With r2SCAN, we obtain for orthorhombic GaIn₄P₄Sb (Imm2) a lattice parameter along the a axis of 4.193 angstrom, a lattice parameter b of 4.195 angstrom, a cell parameter along the c axis of 29.76 angstrom, a theoretical density of 4.914 g/cm^3 and an average nearest-neighbor distance of 2.543 angstrom. With PBEsol, we obtain for MnCoNi2 (Pmmm) (+0.75% biaxial strain in the (001) plane) a lattice parameter along the a axis of 2.481 angstrom, a lattice parameter b of 3.529 angstrom, a cell parameter along the c axis of 4.919 angstrom, a theoretical density of 8.917 g/cm^3, an average nearest-neighbor distance of 2.433 angstrom and a minimum first-shell distance around Ni of 2.407 angstrom. Calculations on cubic sodium selenoantimonate with PBEsol yield a lattice parameter along the a axis of 7.398 angstrom, a theoretical density of 4.155 g/cm^3, an average nearest-neighbor distance of 2.706 angstrom, a minimum first-shell distance around Na of 3.043 angstrom and a longest center-to-vertex distance in the Na coordination polyhedron of 3.043 angstrom. Measurements on it find a = 7.501 Å (cubic, synchrotron powder XRD). With r2SCAN+D3(BJ), we obtain for monoclinic C₁₂H₈AgN₅O₃ (C2) (at 4 GPa) a lattice parameter along the a axis of 26.33 angstrom, a lattice parameter b of 6.100 angstrom, a cell parameter along the c axis of 3.309 angstrom, a theoretical density of 2.383 g/cm^3, an average nearest-neighbor distance of 1.190 angstrom and a minimum first-shell distance around H of 1.076 angstrom. With r2SCAN+rVV10, we obtain for α-germanium selenide (Pnma) (+1.5% uniaxial strain along [010]) a lattice parameter along the a axis of 11.00 angstrom, a lattice parameter b of 3.861 angstrom, a cell parameter along the c axis of 4.471 angstrom, a theoretical density of 5.302 g/cm^3, an average nearest-neighbor distance of 2.551 angstrom and a minimum first-shell distance around Se of 2.551 angstrom. In experiments on GeSe (orthorhombic layered alpha phase, Pnma), a = 10.84 Å (powder, Pnma setting, X-ray diffraction reference card, on the paper's own axes). In experiments on unstrained GeSe (orthorhombic, Pnma), the density is 5.6 g/cm³ (298 K). Calculations on monoclinic AgO₈P₂Rh (C2/m) (+1% biaxial strain in the (001) plane) with r2SCAN yield a lattice parameter along the a axis of 8.048 angstrom, a lattice parameter b of 5.260 angstrom, a cell parameter along the c axis of 6.889 angstrom, a theoretical density of 4.572 g/cm^3, an average nearest-neighbor distance of 1.615 angstrom and a minimum first-shell distance around O of 1.503 angstrom. Calculations on Sc3RhNi2Ge3 (Amm2) with r2SCAN yield a lattice parameter along the a axis of 3.900 angstrom, a lattice parameter b of 11.09 angstrom, a cell parameter along the c axis of 6.547 angstrom, a theoretical density of 6.722 g/cm^3, an average nearest-neighbor distance of 2.563 angstrom and a minimum first-shell distance around Sc of 2.713 angstrom. Calculations on C6H4BCl3N2Se (C2/m) (at 1.5 GPa) with r2SCAN+D3(BJ) yield a lattice parameter along the a axis of 14.96 angstrom, a lattice parameter b of 6.816 angstrom, a cell parameter along the c axis of 9.789 angstrom, a theoretical density of 2.270 g/cm^3, an average nearest-neighbor distance of 1.343 angstrom and a minimum first-shell distance around C of 1.076 angstrom. In experiments on C6H4BCl3N2Se (C2/m), a = 15.302, b = 7.259, c = 10.037 Å (single crystal, single-crystal X-ray diffraction, on the paper's own axes).